Calculated properties

Fe3Sn, film, in (0001) orientation,, around 8 angstroms thick, outermost tin swapped out for gallium / r²SCAN / work function 4.68 eV
moncheite (PtTe2), (10-10) slab, t_film = 10.5 Å / WC / work function 4.87 eV [measured: PtTe2 (1T, P-3m1): work function 4.65 eV (single crystal, (001) face, ultraviolet photoelectron spectroscopy)]
ZnSiN2 (R-3m), (11-20) slab, t_film = 4.2 Å / GGA-PBE / work function 4.43 eV
YI, sheet / GGA-PBEsol / work function 4.40 eV